First-principles data

* Sr4FeO5 (space group Pmn21): r2SCAN+U site magnetic moment (max.) 3.29 μ_B, μ_0M 0.00 T, energy gain of the FM state over the most stable alternative spin configuration -64 meV per magnetic atom
* TiCo4Be2Si (space group I4/mmm): r²SCAN total magnetic moment per atom 0.00 μB/atom
* RbAuI3 (space group I4/mmm): HSEsol atomic volume 39.9 Å³/atom [experimental value: RbAuI3 (C2/m): volume 40.85 Å³/atom (295 K, diffraction)]
* Cu2Mg2Se2S (space group R3m): HSEsol atomic volume 17.4 Å³/atom
* MoBO3 (space group R-3c): r2SCAN+U ρ_calc 5.05 g/cm3, formation energy ΔE_cp relative to the most competing phases -105 meV atom⁻¹
* Li2ZrN2 (space group P-3m1): r²SCAN ρ_calc 4.38 g/cm3, formation energy ΔE_cp relative to the most competing phases -114 meV atom⁻¹, cohesive energy E_c 5.00 eV per atom
* NaBeP (space group P63/mmc): r²SCAN formation enthalpy -0.59 eV per atom
* NaAlH4 (space group C2): GGA-PBE formation enthalpy -0.12 eV per atom [experimental value: NaAlH4 (I41/a): formation enthalpy -115.5 kJ/mol (298 K)]
* NaCu3O2 (space group Ibam): GGA-PBE formation enthalpy -0.66 eV per atom
* NaSnN (space group P63mc): r²SCAN bulk modulus K 60 GPa
* La2GaSn2 (space group Pbam): r²SCAN total magnetic moment per atom 0.00 μB/atom
* HeCoF3 (space group I4/mcm), double counting: following, kelvin: 600: PBEsol+DMFT at 600 K, paramagnetic DMFT spectral gap in the paramagnetic state 4.4 eV, maximum persistent local magnetic moment along one axis in the paramagnetic state (DMFT) 3.8 μ_B, largest single-axis instantaneous local moment from dynamical mean-field theory 3.82 μ_B
* Ca2Lu2S5 (space group Amm2): HSE calculated direct gap E_g^dir 1.42 eV
* BeGaAsTe (space group Pca21): r²SCAN formation enthalpy -0.44 eV per atom
* Fe7Pd5 (space group P4/mmm): r²SCAN site magnetic moment (max.) 3.58 μ_B, μ_0M 1.63 T, absolute value of the spin polarization at E_F 57 %, energy gain of the FM state over the most stable alternative spin configuration 27 meV per magnetic atom
* Na6MgF8 (space group Fm-3m): HSE calculated electronic band gap 8.74 eV
* ZrIr (space group Pnma): GGA-PBE total magnetic moment per atom 0.00 μB/atom
* hexagonal Tb(OH)3 (space group P63/m): r²SCAN atomic volume 8.7 Å³/atom [experimental value: volume 8.86 Å³/atom (diffraction)]
* Fe3Sn2F13 (space group P-1): GGA-PBE ρ_calc 3.70 g/cm3, formation energy ΔE_cp relative to the most competing phases 8 meV atom⁻¹, cohesive energy E_c 4.22 eV per atom
* Na3LaSb2 (space group P-3m1): r2SCAN+rVV10 atomic volume 27.9 Å³/atom
* CsLu6SbS11 (space group Pm): r2SCAN+rVV10 total magnetic moment per atom 0.00 μB/atom
* BaMn(CO3)2 (space group R-3), start: r²SCAN: DFT (r2SCAN) r2SCAN mean-field band gap underlying one-shot GW 3.30 eV
* Mn6Ni16P7 (space group Fm-3m): r²SCAN ρ_calc 7.59 g/cm3, electronic density of states at the Fermi level N(E_F) 0.41 per eV per atom
* Cs3YSb2 (space group Ibam): HSE calculated direct gap E_g^dir 1.31 eV
* LiRuGe (space group I4/mmm): r²SCAN total magnetic moment per atom 0.00 μB/atom
* LiSiBO4 (space group I-4): HSE calculated electronic band gap 8.59 eV
* As2Te9Cl4 (space group C2): r2SCAN+D4 total magnetic moment per atom 0.00 μB/atom
* TaOS (space group Pmmn): r2SCAN+rVV10 formation enthalpy -1.82 eV per atom
* SrAgGe (space group P63/mmc), spin polarisation off: r²SCAN rigidity modulus 20 GPa, Young's modulus 53 GPa
* GeV5O12 (space group Cmmm): r²SCAN formation enthalpy -2.47 eV per atom
* La2O2Br (space group I4/mmm): r2SCAN+D3 atomic volume 21.6 Å³/atom
* Pd3O4 (space group Pm-3n): GGA-PBE formation enthalpy -0.36 eV per atom